r2SCAN+rVV10 predicts that Be4GeTe5 (P3m1) has a mass density of 5.27 g cm⁻³, an E<sub>compound</sub> − E<sub>competing</sub> phases of 42 meV per atom and an atomisation energy per atom of 3.55 eV atom⁻¹.

r2SCANh gives zinc-blende silicon carbide an atomic volume of 10.3 Å^3/atom. Experiment gives it a volume of 10.35 Å³/atom (diffraction).

DFT-r2SCAN predicts that ScTi<sub>2</sub>Ru<sub>3</sub> (P-3m1) has a mass density of 8.20 g cm⁻³, an E<sub>compound</sub> − E<sub>competing</sub> phases of 15 meV per atom, an atomisation energy per atom of 6.13 eV atom⁻¹ and a Fermi-level density of states of 0.29 per eV per atom.

AMSET without the carriers' screening of phonons (r2SCAN's bands fitted to HSE06's, with spin-orbit coupling) predicts that Ba<sub>2</sub>ZnN<sub>2</sub> (I4/mmm) (temperature: 600, bands: hse06, carriers: holes, doping: 19) has a Seebeck coefficient calculated with AMSET at 600 K and a hole concentration of 10¹⁹ cm⁻³ of 455 μV K⁻¹, an AMSET power factor S²σ at optimal hole doping at 600 K of 9.2 μW/(cm K²), a maximum p-type power factor along the best axis at 600 K from AMSET of 12.9 μW/(cm K²), an AMSET p-type PF_best/PF_worst at 600 K and the optimal doping for the best axis of 6.9 and a ZT_max (p-type, T = 600 K, κ<sub>ph</sub> assumed) of 0.36.

r2SCAN+rVV10 gives Ag4CuI5 (P4/n) a lowest phonon frequency ω<sub>min</sub> across Γ (acoustic modes excluded) and the cell-doubling q-points in vdW-inclusive r2SCAN of -22 1/cm.

HSE06+D3 predicts that CuGe<sub>2</sub>BP<sub>4</sub> (I-42m) has a calculated bandgap energy of 0.62 eV.

r2SCAN+U predicts that Ba<sub>2</sub>Cu<sub>3</sub>O<sub>5</sub> (Cmmm) has a rigidity modulus of 50 GPa and a Young's modulus of elasticity of 129 GPa.

DFT-HSE06 predicts that ScAl<sub>3</sub>N<sub>4</sub> (P3m1) has a formation energy of -1.52 eV atom⁻¹.

HSE06, with r2SCAN's spin-orbit correction predicts that ZnGaAlGeAs<sub>4</sub> (I-4) (wavelength: 630, thickness: 500, diameter: 5, bias: 0, gap: HSE06, bands: semilocal) has a calculated absorber energy bandgap (E<sub>g</sub>) in the photodiode of 1.13 eV.

DFT-HSE06 gives Be<sub>2</sub>B<sub>2</sub>O<sub>5</sub> (Cmc2<sub>1</sub>) a calculated smallest valence-to-conduction band separation at the same k-point of 9.74 eV.

DFT-r2SCAN gives Ba4CaTiNb2O12 (R-3m) a rigidity modulus of 83 GPa and a Young's modulus of elasticity of 208 GPa.

DFT-r2SCAN predicts that CuGa<sub>3</sub>P<sub>2</sub>S<sub>2</sub> (Pm) has a B<sub>0</sub> of 83 GPa.

DFT-PBEsol predicts that LiCu<sub>2</sub>Si (Fm-3m) has a rigidity modulus of 62 GPa and a Young's modulus of elasticity of 159 GPa.

DFT-r2SCAN gives a (311)-oriented CdSc<sub>2</sub>O<sub>4</sub> surface (Fd-3m) a surface energy σ of 1.48 J/m^2.

r2SCAN+D4 with independent particles and HSE06's gap, at long wavelengths predicts that Ga<sub>2</sub>Ge<sub>2</sub>TeSe (R3m) has a static birefringence Δn (IPA) of 0.005 and a static refractive index in the independent-particle approximation of 3.17.

DFT-r2SCAN predicts that Pd5Au7 (Cmmm) has a total magnetic moment per atom of 0.00 μ_B/atom.

r2SCAN+rVV10 predicts that ReOsGaGe<sub>2</sub> (I4mm) has a formation energy of 0.09 eV atom⁻¹.

AMSET without the carriers' screening of phonons (r2SCAN's bands fitted to HSE06's, with spin-orbit coupling) gives Ba2YMgSb3 (P63/mmc) (temperature: 600, bands: hse06, carriers: electrons, doping: 19) an AMSET-calculated electron mobility μ<sub>e</sub> at 600 K of 18 cm2/V·s, an AMSET electron mobility along the second-best axis at 600 K of 26 cm2/V·s, a ratio of POP to total scattering rate for electrons in the pristine crystal at T = 600 K of 96 %, a polar optical phonon scattering rate of electrons in the pure crystal at 600 K of 197.3 per ps, an AMSET carrier mobility at an n-type doping level of 10¹⁹ cm⁻³ and T = 600 K of 18 cm2/V·s and an electrical conductivity σ calculated with AMSET for 10¹⁹ cm⁻³ electron doping at 600 K of 34 S/cm.

DFT-r2SCAN predicts that Na<sub>2</sub>TaWO<sub>6</sub> (R32) has a rigidity modulus of 90 GPa and a Young's modulus of elasticity of 225 GPa.

DFT-r2SCAN gives La2Al3Th2Si3O5 (R-3m) a B<sub>0</sub> of 111 GPa.

r2SCAN+rVV10 gives a (100)-oriented Ra<sub>3</sub>SnO surface (Pm-3m) a surface energy σ of 0.65 J/m^2.

r2SCAN+rVV10 gives Ba<sub>3</sub>Th<sub>3</sub>Cu<sub>6</sub>Sb<sub>8</sub> (R3) an atomic volume of 24.8 Å^3/atom.

DFT-r2SCAN predicts that Ba<sub>3</sub>Sn<sub>2</sub>SbO<sub>9</sub> (P-3m1) has a photon-energy span of the optically clear window above the lowest-lying plasmon mode of 3.61 eV, a spectral width of the hyperbolic region of 0.34 eV, a C* of 14, a perceptual lightness L* of 24, an a* (redness/greenness) of 9 and a color coordinate b* of -10.

r2SCANh gives TlPaO<sub>3</sub> (Pm-3m) a calculated bandgap energy of 3.85 eV.

DFT-r2SCAN predicts that Pb<sub>4</sub>Lu<sub>2</sub>O<sub>7</sub> (Iba2) has an atomic volume of 18.7 Å^3/atom.

r2SCAN+rVV10 predicts that a (01-15)-oriented TiGeCl<sub>6</sub> surface (R3) has a surface energy σ of 0.19 J/m^2.

DFT-HSE06 predicts that Cs<sub>2</sub>RbKHf<sub>2</sub>Mo<sub>2</sub>N<sub>8</sub> (P2<sub>1</sub>) has a formation energy of -0.76 eV atom⁻¹.

DFT-r2SCAN gives IrPtGa3 (Pnc2) an atomic volume of 15.7 Å^3/atom.

DFT-r2SCAN gives Sc<sub>4</sub>AlB<sub>6</sub> (Cmmm) a total magnetic moment per atom of 0.00 μ_B/atom.

r2SCAN+rVV10 predicts that Ti<sub>3</sub>Os<sub>3</sub>Si<sub>2</sub>P (P-62m) has a total magnetic moment per atom of 0.00 μ_B/atom.

r2SCAN+rVV10 gives W2SiTeSe5 (P2) a calculated Kane energy at the minimum direct band gap of 2.46 eV.

DFT-HSE06 gives HgCd<sub>5</sub>O<sub>6</sub> (C2/m) an atomic volume of 13.2 Å^3/atom.